We ran r²SCANh on BaCd26OS26 (Fm-3m) and found that its volume is 20.2 Å³ per atom.
We ran r²SCAN on La3Ir3O11 (Pn-3) and found that its volume is 12.6 Å³ per atom. When La3Ir3O11 (Pn-3) is measured, the volume is 12.60 Å³/atom (diffraction).
We ran r²SCAN on PbThI6 (P-31c) and found that its volume is 49.4 Å³ per atom.
We ran r²SCAN on Li10Ca2O7 (P-3m1) and found that its volume is 9.3 Å³ per atom.
When ordered W0.5Mo0.5O3 (P3) is calculated with r²SCAN+U, the volume is 14.9 Å³ per atom.
We ran r²SCAN on CuAlCr4Te8 (F-43m) and found that its volume is 26.2 Å³ per atom.
When Na16W7TeO32 (P-43m) is calculated with r²SCAN, the volume is 13.4 Å³ per atom.
We ran r²SCAN+rVV10 on LiTi5O4 (P63/mmc) and found that its volume is 10.8 Å³ per atom.
When TiMo2In2C2 (P63/mmc) is calculated with r²SCAN, the volume is 14.4 Å³ per atom.
We ran r²SCAN on Ag13Ta12N11 (P-6m2) and found that its volume is 13.4 Å³ per atom.
We ran r²SCAN on HfAuIn (P-62m) and found that its volume is 20.2 Å³ per atom.
When NbPtIn (F-43m) is calculated with r²SCAN, the volume is 20.2 Å³ per atom.